DFT results

PBEsol run on YSc2InN4 [#10] finished: lowest zone-center optical phonon frequency (negative if imaginary) = 114.2 cm-1
PBEsol run on Zr2Ag [#139], at 1.5 GPa finished: a-axis lattice constant = 3.193 Å, cell parameter along the c axis = 11.95 Å, density = 7.916 g/cm³, mean NN distance = 2.976 Å, mean Zr-site bond distance (CN = 12) = 3.083 Å [measured: Zr2Ag (I4/mmm) at ambient pressure: a = 3.246, c = 12.004 Å (X-ray powder diffraction)]
PBE run on Ti2TaW3Al10 [#99] (remark: doubtful: it includes the strain energy of another functional's geometry) finished: formation energy = -0.17 eV per atom
PBEsol run on PtNi3Si4 [#6] finished: formation energy = -0.62 eV per atom
r2SCAN run on Zn2HgS2Te [#156] finished: volume per atom = 24.3 Å3/atom
PBEsol run on corundum V2O3 [R-3c], +3% shear strain between [0001] and [1-100] finished: magnetic moment = 0.44 Bohr magnetons per atom
PET-OMAD-S (machine-learned potential) run on ZrTe2, sheet (remark: without LO-TO splitting) finished: highest phonon wavenumber at q = 0 (without LO–TO splitting) = 224 cm-1
HSE03 run on LuTaO4 [#13] finished: calculated bandgap energy = 5.69 eV
PBE run on Zr3V2GaSn3 [#193] finished: formation energy = -0.39 eV per atom
GLLB-SC run on Zn2SSe [#156], at 2 GPa finished: calculated E_g^dir = 2.874 eV
HSE06 run on Sc2Ge2Te5 [#164], +1.5% biaxial strain in the (0001) plane finished: calculated bandgap energy = 1.04 eV
WC run on CdHgS2 [R3m], -0.5% uniaxial strain along [11-20] finished: lowest zone-center optical phonon frequency (negative if imaginary) = 31.52 cm-1
r2SCAN run on InAs [Pa-3] finished: volume per atom = 26.1 Å3/atom [measured: InAs (F-43m): volume 27.79 Å³/atom (diffraction)]
PBEsol run on InGa2P3 [#44], +2% biaxial strain in the (001) plane finished: maximum distance from Ga to its first-shell neighbors = 2.394 Å, perpendicular strain ε_⊥ along the (001) normal = -1.949 %
HSE06@PBE run on RbKO8Br2 [#160] finished: calculated E_g^dir = 4.949 eV
PBEsol run on TiTaW2Co12 [#38], +1.5% biaxial strain in the (001) plane finished: calculated bandgap energy = 0.00 eV
MACE-MPA-0 (machine-learned potential) run on Sn3SSe2 [P-3m1] finished: volume per atom = 26.8 Å3/atom
PET-OMAD-S+D3(BJ) (machine-learned potential) run on W2S3Se [#25], +1% uniaxial strain along [001] finished: lowest zone-center optical phonon frequency (negative if imaginary) = 30.98 cm-1
LDA run on MgZnO2 [#166], -3% uniaxial strain along [0001], other dimensions held finished: elastic strain energy = 9.319 meV atom⁻¹, uniaxial normal stress (compression negative) = -10.90 GPa
PBE run on Hf2ZrBC2 [P3m1], +1% uniaxial strain along [0001] finished: ⟨ε_⊥⟩ = -0.246 %
PET-OMAD-S (machine-learned potential) run on Al3PAs2 [#156], on the lattice of Ga3PAs2 finished: bulk modulus = 76 GPa
PBE run on Pb2HfZrO6 [#160], +1.2% biaxial strain in the (11-20) plane finished: a-axis lattice constant = 5.947 Å, cell parameter along the c axis = 14.90 Å, density = 8.605 g/cm³, mean NN distance = 2.127 Å, shortest center-to-vertex distance in the Zr coordination polyhedron = 2.050 Å, maximum distance from Zr to its first-shell neighbors = 2.243 Å
MACE-MPA-0 (machine-learned potential) run on CuGaSe2 [I41/amd] finished: volume per atom = 18.9 Å3/atom [measured: CuGaSe2 (I-42d): volume 21.76 Å³/atom (293 K, diffraction)]
PBE run on SrCaZr2O6 [Cmmm] finished: formation energy = -3.27 eV per atom